First-principles data

compound; symmetry; system; functional; remark; result; experiment
trigonal SrZrP2O8; No. 164; -; MS-PBEl; -; computed smallest direct gap 4.269 eV; -
tetragonal PtS; No. 131; -3% equibiaxial strain in (100); M11; -; computed smallest direct gap 6.428 eV; unstrained PtS (P42/mmc): optical gap = 0.8 eV (298 K)
α-SnO; -; -; HSEsol; -; computed smallest direct gap 2.556 eV; smallest direct gap = 2.27 eV
KAuS3; C2/c; -; HSE06; -; computed smallest direct gap 2.990 eV; -
rhombohedral ordered Ge0.375Si0.625; No. 160; -; HISS+SOC; -; computed smallest direct gap 1.956 eV; -
cubic K2CdZnF6; No. 225; -; GW (G0W0 from PBE); -; computed smallest direct gap 6.504 eV; -
orthorhombic RbAuS; No. 63; fixed CsAuS cell; DD-RSH-CAM; -; computed smallest direct gap 3.986 eV; -
trigonal Ga2AlSb3; No. 156; -; HSE06; -; computed smallest direct gap 0.960 eV; -
stannite Cu2HgGeS4; -; -; HSE06; -; computed smallest direct gap 1.126 eV; Cu2HgGeS4 (high-temperature orthorhombic, Pmn21): band gap = 1.6 eV
tetragonal Hg2Mg2Se3Te; No. 115; +1.6% equibiaxial strain in (100); HSE06; -; "computed smallest direct gap 0.838 eV; energy relative to the unstrained cell 3.455 meV/atom; mean in-plane stress, positive in tension 1.183 GPa"; -
monoclinic ordered As2Se1.5Te1.5; No. 8; -3% equibiaxial strain in (100); LDA; -; computed smallest direct gap 0.494 eV; -
rhombohedral KLi2As; No. 166; -; HSE06; -; "computed smallest direct gap 1.080 eV; hole mass (harmonic mean over directions) 0.385 m_e"; -
trigonal TiSiC2; No. 156; -3% uniaxial deformation along [0001]; PBEsol; -; computed smallest direct gap 1.079 eV; -
half-Heusler HfPdSn; No. 216; +2.4% equibiaxial strain in (111); PBEsol; doubtful: the gap is so narrow that the bands may be crossed or inverted; computed smallest direct gap 1.124 eV; -
orthorhombic LaAuO3; No. 40; -; PBEsol; -; computed smallest direct gap 1.893 eV; -
1T-PtS2; -; -3% equibiaxial strain in (10-10); rVV10; doubtful: the gap is so narrow that the bands may be crossed or inverted; computed smallest direct gap 0.614 eV; -
monoclinic SrYScTe4; No. 10; +2.4% biaxial (001) strain at constant perpendicular cell length; GW (G0W0 from r2SCAN); -; computed smallest direct gap 1.894 eV; -
tetragonal B7N5P2; No. 119; under 5 GPa; CAM-B3LYP; doubtful: the k-mesh, or the interpolation on it, may be too coarse; computed smallest direct gap 7.380 eV; -
ZnWO4; P2/c; +2.4% uniaxial strain along [001]; DD-r2SCANH; -; computed smallest direct gap 5.021 eV; -
Ag5BrI4; I4/mmm; -2% biaxial strain in the (110) plane; HSE06; -; computed smallest direct gap 3.159 eV; -
CsLiPdH2; I4mm; -; HSE06; -; computed smallest direct gap 1.164 eV; -
InVO4; P2/c; on the lattice of InTaO4; DD-r2SCANH; -; computed smallest direct gap 3.128 eV; -
post-perovskite CaPtO3; -; -; DD-r2SCANH; -; computed smallest direct gap 3.028 eV; -
orthorhombic Ca3GeO; No. 74; -; HSEsol+SOC; -; computed smallest direct gap 0.469 eV; optical gap = 0.8 eV (from a Tauc plot for a direct gap, at room temperature, by diffuse reflectance, on a pressed powder)
rhombohedral Rb2InBiI6; No. 148; -; PBEsol; -; computed smallest direct gap 0.720 eV; -
trigonal ordered Sc0.5Ga0.5N; No. 156; -; DD-r2SCANH; -; computed smallest direct gap 3.675 eV; -
rhombohedral CrF6; No. 148; under 1 GPa; HSE06; -; computed smallest direct gap 3.428 eV; -
rhombohedral ScCd2BiO6; No. 146; -; HSE06; -; computed smallest direct gap 2.632 eV; -
rhombohedral Mg7Se2Te5; No. 160; shear strain of +1.8% between the [11-20] and [0001] directions; PBEsol; -; computed smallest direct gap 1.772 eV; -
tetragonal Cd2SnGeN4; No. 82; fixed Zn2SnGeN4 cell; B3LYP; -; computed smallest direct gap 2.158 eV; -
tetragonal Al6P5As; No. 115; -1.6% uniaxial deformation along [001]; RS-DDH; -; computed smallest direct gap 2.065 eV; -
rock-salt BaO; Fm-3m; -; DD-r2SCANH; -; computed smallest direct gap 4.180 eV; smallest direct gap = 3.98 eV (NaCl type, single crystal, 2 K, direct gap at X point)